Calculated properties

Within r²SCAN, tetragonal Zn2PbPSb [P4mm, no. 99] (at a pressure of 2 GPa) is found to have a ΔV/V of -3.978 %. monoclinic SiGe5N8 [Pm, no. 6] (ε_biax = +3% in the (001) plane) was studied in PET-OMat-S (machine-learned potential), where its average volume per atom equals 12.8 Å³/atom. wurtzite InAs [P63mc, no. 186] (ε_biax = -2% in the (0001) plane) was studied in GGA-PBEsol, where its average volume per atom equals 27.4 Å³/atom. Experiment gives unstrained InAs (F-43m) a volume of 27.79 Å³/atom (diffraction). Within GGA-PBEsol, cubic CoAg intermetallic [Pm-3m, no. 221] is found to have an average volume per atom of 13.6 Å³/atom. ScN [Fm-3m] was studied in LDA, where its average volume per atom equals 10.9 Å³/atom. In the lab, it shows a volume of 11.39 Å³/atom (diffraction). Within GFN1-xTB (tight binding), diamond (C) is found to have a calculated E_gap of 6.04 eV. In experiments on it, the band gap is 5.33 eV (diamond, indirect). Within GGA-PBE, monoclinic Ga3In2P3As2 [Cm, no. 8] (ε_biax = -1.5% in the (100) plane) is found to have an a of 13.55 Å, a unit-cell edge length b of 4.027 Å, a c-axis length of 9.838 Å, a crystal density of 4.791 g/cc, a mean nearest-neighbour distance of 2.425 Å and a distance from arsenic to the closest atom in its first coordination shell of 2.465 Å. Within MS2, orthorhombic chromium antimonide CrSb [Cmcm, no. 63] (remark: doubtful: it includes the strain energy of another functional's geometry) is found to have an energy relative to the P63/mmc phase of 0.52 meV atom⁻¹. orthorhombic gadolinium gold germanide GdAuGe3 [Cmmm, no. 65] was studied in PBE+U, where its a equals 4.560 Å, its unit-cell edge length b equals 22.47 Å and its c-axis length equals 4.237 Å. Within r²SCAN, antiperovskite RhFe3N [Pm-3m, no. 221] (ε_biax = -0.5% in the (001) plane) is found to have a DOS near EF (about ±0.2 eV) of 0.641 states/eV per atom, a spin polarization near EF of -76.29 % and a largest local spin magnetic moment μ_spin of 2.926 μ_B. Li2SeO [P-6m2] was studied in GGA-PBE, where its calculated E_gap equals 0.00 eV. rhombohedral sodium titanium oxide NaTiO2 [R-3m, no. 166] was studied in r2SCAN+rVV10, where its net magnetic moment μ equals 0.16 Bohr magnetons per atom. Within GGA-PBEsol, a 2D sheet of NbSTe (in the PtSTe lattice) (remark: doubtful) is found to have a vacuum work function of 5.20 eV. orthorhombic Sb2O3 [Pccn, no. 56] (ε_biax = +3% in the (001) plane) was studied in GGA-PBEsol, where its average volume per atom equals 17.1 Å³/atom. In the lab, unstrained Sb2O3 (Pccn) shows a volume of 16.50 Å³/atom (diffraction). A 2D sheet of VW2S4Se2 was studied in GGA-PBE, where its net magnetic moment μ equals 0.06 Bohr magnetons per atom. trigonal AlPN2 [P3m1, no. 156] was studied in optB88-vdW, where its DOS near EF (about ±0.4 eV) equals 0.166 states/eV per atom. Within LDA, tetragonal manganese chloride MnCl2 [P42/nmc, no. 137] (remark: not the ground state) is found to have a net magnetic moment μ of 1.67 Bohr magnetons per atom. orthorhombic cesium silver oxide CsAgO [Cmcm, no. 63] was studied in GGA-PBEsol, where its orientationally averaged effective hole mass (harmonic average) equals 0.654 m_0, its GH equals 4.25 GPa, its polycrystalline Young's modulus (Hill) equals 11.98 GPa, its ν_VRH equals 0.410 and its longitudinal acoustic velocity (polycrystalline average) equals 2.394 km/s. Within LDA, orthorhombic AuSn4 intermetallic [Ccce, no. 68] (+1.2% [001] uniaxial strain) is found to have an average volume per atom of 24.3 Å³/atom. When unstrained AuSn4 (Aea2) is measured, the volume is 24.84 Å³/atom (diffraction). orthorhombic sodium telluride Na2Te3 [Cmce, no. 64] was studied in GGA-PBEsol, where its formation energy per atom equals -0.52 eV/atom. Within EAM (force field), β-Ti3Au [Pm-3n] (+0.8% biaxial strain in the (001) plane) is found to have a strain energy Es of 1.539 meV atom⁻¹ and an average in-plane stress (tensile positive) of 1.650 GPa. HfV3O8 [P-4m2] was studied in LDA, where its net magnetic moment μ equals 0.24 Bohr magnetons per atom. rhombohedral cesium mercury phosphide Cs4HgP2 [R-3m, no. 166] was studied in GGA-PBEsol (remark: doubtful), where its static relative permittivity equals 9.3. Within GGA-PBE, monoclinic AlBP2 [Pm, no. 6] (uniaxial ε_[001] = +1%, ε⊥ = 0) is found to have an orientationally averaged effective hole mass (harmonic average) of 0.364 m_0, a strain energy Es of 1.125 meV atom⁻¹ and a uniaxial normal stress (compression negative) of 2.456 GPa.